Within DFT (LDA), Pb2SSe (P4/mmm) (-2.4% biaxial strain in the (110) plane) is found to have a strain normal to the (110) plane of 0.413 %. Within DFT (r2SCAN), CdHgZr2S6 (R32) (-1.6% biaxial strain in the (0001) plane) is found to have a computed band gap of 1.14 eV. A 2D sheet of tin dioxide was studied in DFT (r2SCAN) (remark: doubtful), where its electron affinity equals 5.20 eV. Within DFT-PBEsol, FeS (R-3m) (on the lattice of MnS) is found to have a mean distance to the nearest neighbour of 2.517 Å and a mean distance from the Fe site to its 6 nearest neighbours of 2.517 Å. Within DFT-PBEsol, SnSi2Ge3 (I-4m2) (+1% biaxial strain in the (001) plane) is found to have an energy relative to the unstrained cell of 1.666 meV/atom and a mean in-plane stress, positive in tension of 1.199 GPa. CsNiCl3 (P63/mmc) (-1.2% uniaxial strain along [0001]) was studied in DFT (r2SCAN), where its largest spin moment on one atom equals 1.574 μB, its energy relative to the unstrained cell equals 0.862 meV/atom and its uniaxial stress, positive in tension equals -0.718 GPa. In the lab, unstrained CsNiCl3 (P63/mmc) shows an ordered moment of 1.04 μB (for Ni, neutron scattering). Within GFN1-xTB (tight binding), a 2D sheet of NbPtS4 (+1.2% biaxial strain in its plane) (remark: doubtful: the average over energy may be far from the value at the Fermi level itself, and can even change the other way) is found to have a density of states within about 0.2 eV of the Fermi level of 0.753 states/eV per atom. PbZrO2Se (P4/mmm) was studied in DFT-PBEsol, where its computed band gap equals 0.93 eV. TaNbC2 (P-6m2) was studied in vdW-DF-C09, where its volume equals 13.0 Å³/atom. Within DFT-PBE, MgZnSc4O8 (F-43m) (on the lattice of MgZnGa4O8) is found to have an electron effective mass of 0.77 m_e. Within MACE-MPA-0 (machine-learned potential), Mg2GeSiO6 (R3) is found to have a volume of 9.6 Å³/atom. Ba2MgFe4Si4 (Cmcm) was studied in DFT-PBE, where its volume equals 18.5 Å³/atom. Within DFT-PBEsol, Ag2Ta8O21 (C2/m) is found to have a hole mass (harmonic mean over directions) of 2.721 m_e. Within vdW-DF, orthorhombic perovskite barium metaplumbate (started as C2/m) is found to have an energy relative to the Pm-3m structure of -42.24 meV/atom. Within PET-OMat-S (machine-learned potential), Zr5Al2C3 (R-3m) is found to have a volume of 16.6 Å³/atom. Within r2SCAN+rVV10, α-GeSe (Pnma) (+0.75% uniaxial strain along [001]) is found to have a volume of 23.8 Å³/atom. When unstrained GeSe (Pnma) is measured, the volume is 22.91 Å³/atom (diffraction). In2ScAlN4 (Pm) (+3% biaxial strain in the (100) plane, other dimensions held) was studied in DFT-PBEsol, where its electron effective mass equals 0.14 m_e. Within DFT (LDA), Y2GaAlN4 (Imma) (Imma order with 46% unlike pairs) is found to have a formation energy of -1.41 eV/atom. SnSi4C5 (I-4) (at 12 GPa) was studied in GFN1-xTB (tight binding), where its computed band gap equals 2.00 eV. CdI2-type cobalt(II) bromide (spins alternating (0001) planes) was studied in rev-vdW-DF2, where its largest spin moment on one atom equals 2.402 μB and its energy relative to the ferromagnetic start equals -14.63 meV per Co atom. Measurements on CoBr2 (hexagonal, P-3m1) find an ordered moment of 2.8 μB (for Co, neutron diffraction). Within HSE06@PBE, GeSiO4 (Cmmm) is found to have a computed band gap of 4.90 eV. Al4PAs2Sb (Pmm2) was studied in DFT-PBEsol, where its lowest optical phonon at the zone centre (negative if imaginary) equals 64.72 cm⁻¹. Within DFT-PBE, LaCoIn4 (Cmcm) is found to have a largest spin moment on one atom of 0.000 μB. Within HSE06@PBE, body-centered tetragonal zinc oxide is found to have a computed smallest direct gap of 2.583 eV. Measurements on ZnO (P63mc) find a band gap of 3.4 eV (298 K). Within SevenNet-l3i5 (machine-learned potential), PtPd2NiSi4 (Pm) (remark: without LO-TO splitting) is found to have a highest zone-center phonon of 361 cm-1. Ga4TeSeS2 (P3m1) (+1.5% biaxial strain in the (0001) plane) was studied in HSE06@PBE, where its computed smallest direct gap equals 0.859 eV. Sc2In2Al3N7 (Cm) was studied in LAK, where its computed band gap equals 3.04 eV. Within DFT-PBE, Ta2CrC3 (Immm) is found to have a formation energy of -0.37 eV/atom. Within DFT-PBEsol, RuCo2Cu (Imm2) (-1.5% uniaxial strain along [010]) is found to have a longest distance from Co to its first shell of neighbours of 2.556 Å and a mean transverse strain of 0.370 %. HfZrGeO6 (P3m1) was studied in DFT-PBE, where its computed smallest direct gap equals 2.236 eV. Within hybrid DFT (HSE06), MgZn3Te4 (Amm2) (+1.5% biaxial strain in the (001) plane, other dimensions held) is found to have a computed band gap of 2.00 eV. Experimentally, unstrained MgZn3Te4 (alloy, F-43m) has a band gap of 2.4 eV (UV-vis-NIR transmittance). Sn3SiC2 (P3m1) (-1.2% biaxial strain in the (0001) plane) was studied in DFT (r2SCAN), where its density of states within about 0.2 eV of the Fermi level equals 0.248 states/eV per atom.